Simulation summary

carlinite (STl2) | r2SCAN-L | mean atomic volume 31.6 Å^3/atom [experimental value: volume 28.71 Å³/atom (diffraction)]
hexagonal AlNiY (P-62m) | DFT (LDA) | mean atomic volume 17.1 Å^3/atom
EuCdGeSe4 (Ama2) | DFT (PBEsol) | mean atomic volume 26.0 Å^3/atom
delta-Er2S3 | DFT (r2SCAN) | mean atomic volume 23.1 Å^3/atom [experimental value: volume 22.95 Å³/atom (diffraction)]
rhombohedral CsO8Te3Y (R-3) | optB86b-vdW | mean atomic volume 17.3 Å^3/atom [experimental value: volume 17.48 Å³/atom (298 K, diffraction)]
gamma-AlTi | revPBE+D3 | mean atomic volume 15.2 Å^3/atom
thiospinel Cr2FeS4 | r2SCAN0 | mean atomic volume 18.2 Å^3/atom [experimental value: volume 17.85 Å³/atom (diffraction)]
orthorhombic Ba3Ho2P4S16 (Pbcn) | r2SCAN+rVV10 | mean atomic volume 24.6 Å^3/atom [experimental value: volume 24.58 Å³/atom (293 K, diffraction)]